Calculated properties

C$_{2}$H$_{7}$N$_{7}$ (Pnma, No. 62) | r2SCAN+rVV10 | volume: 10 Å3/atom; vs expt.: volume 10.49 Å³/atom (273 K, diffraction)
Ca$_{3}$Be$_{2}$(HPO$_{4}$)$_{2}$(PO$_{4}$)$_{2}$·4H$_{2}$O (P2$_{1}$/c, No. 14) | r2SCAN | volume: 10 Å3/atom; vs expt.: volume 9.96 Å³/atom (diffraction)
AgAlCa (Imma, No. 74) | r2SCAN | volume: 21 Å3/atom
CoCs$_{3}$O$_{4}$ (Pnma, No. 62) | r2SCAN+U | volume: 22 Å3/atom
IrRuScY (F$\bar{4}$3m, No. 216) | r2SCAN | volume: 18 Å3/atom
C$_{4}$H$_{8}$ClCuOS (P2$_{1}$/c, No. 14) | r2SCAN+rVV10 | volume: 10 Å3/atom; vs expt.: volume 10.68 Å³/atom (293 K, diffraction)
Co$_{3}$ErP$_{2}$ (Pmmn, No. 59) | r2SCAN | volume: 13 Å3/atom
ordered LaSb$_{0.5}$P$_{0.5}$ (R$\bar{3}$m, No. 166) | r2SCAN+rVV10 | volume: 31 Å3/atom
AgCsMgS$_{2}$ (Cmme, No. 67) | r2SCAN+rVV10 | volume: 27 Å3/atom
C$_{10}$H$_{8}$CdN$_{2}$O$_{2}$S$_{2}$ (P2$_{1}$/c, No. 14) | r2SCAN+rVV10 | volume: 11 Å3/atom
Ga$_{2}$I$_{6}$LiTl$_{3}$ (C2/m, No. 12) | r2SCAN+rVV10 | volume: 37 Å3/atom
F$_{9}$Na$_{2}$NpRb$_{3}$ (P$\bar{3}$m1, No. 164) | r2SCAN | volume: 18 Å3/atom
AgScP2O7 (P21/c) | r2SCAN | volume: 13 Å3/atom
LaPt2CuGa (I-4m2) | r2SCAN | volume: 19 Å3/atom
GaNbNi$_{2}$ (P6$_{3}$/mmc, No. 194) | r2SCAN | volume: 13 Å3/atom
BaPdAu11 (C2/m) | r2SCAN | volume: 20 Å3/atom
C8H12CdN10O2 (Cc) | r2SCAN+rVV10 | volume: 10 Å3/atom
NiTaO4 (I41md) | r2SCAN+U | volume: 11 Å3/atom
Na$_{3}$O$_{6}$Te$_{2}$Tl (P$\bar{3}$, No. 147) | r2SCAN | volume: 17 Å3/atom
C$_{2}$LaNi (Cc, No. 9) | r2SCAN | volume: 14 Å3/atom
K4(H2P2O7)2·H2O (C2/c) | r2SCAN | volume: 13 Å3/atom
YMg4In2 (P42/mnm) | r2SCAN | volume: 24 Å3/atom
Ag$_{2}$AlMn$_{2}$S$_{6}$ (C2/m, No. 12) | r2SCAN | volume: 18 Å3/atom
Hf2Ti4Sn3N3 (C2/c) | r2SCAN | volume: 15 Å3/atom
Ce$_{3}$NaRb$_{4}$S$_{8}$ (R$\bar{3}$m, No. 166) | r2SCAN+rVV10 | volume: 28 Å3/atom
CrMoO$_{6}$Y (P$\bar{3}$1c, No. 163) | r2SCAN+U | volume: 12 Å3/atom
Ag$_{2}$Al$_{6}$Ga (Immm, No. 71) | r2SCAN | volume: 17 Å3/atom
Fr2BrCl7 (I4/mmm) | r2SCAN+rVV10 | volume: 32 Å3/atom
YHf4S8 (R-3m) | r2SCAN | volume: 22 Å3/atom
Cl$_{4}$In$_{2}$Sr (C2/m, No. 12) | r2SCAN+rVV10 | volume: 32 Å3/atom
C$_{12}$H$_{10}$BrN$_{3}$O$_{2}$S (P$\bar{1}$, No. 2) | r2SCAN+rVV10 | volume: 11 Å3/atom
In$_{3}$Na$_{4}$O$_{24}$ScSi$_{8}$ (C2, No. 5) | r2SCAN | volume: 12 Å3/atom